Cd4S3Se [P-43m], +1% uniaxial strain along [110] by Stillinger-Weber (force field) -> V/N 25.7 Å3/atom
L11 NiCu [R-3m], -1.5% uniaxial strain along [0001] by PBEsol -> V/N 10.7 Å3/atom
BaHfNi4Al6 [P6/mmm, hexagonal], -2% uniaxial strain along [1-100] by PBEsol -> V/N 15.8 Å3/atom
MgGeSb2 [Pna21, orthorhombic] by PET-OMat-S+D3(BJ) (machine-learned potential) -> V/N 31.2 Å3/atom
Hf3SiO8 [Immm], +0.8% uniaxial strain along [010] by PBE -> V/N 11.6 Å3/atom
ordered Mg0.2Cd0.8O [Cm, monoclinic], at 10 GPa by PBEsol -> V/N 14.0 Å3/atom
VSnSe4 [P2/m, monoclinic] by PBE+D3(BJ) -> V/N 22.4 Å3/atom
LiPd2Sn [Fm-3m, cubic] by SevenNet-l3i5 (machine-learned potential) -> V/N 16.1 Å3/atom [measured: volume 15.36 Å³/atom (diffraction)]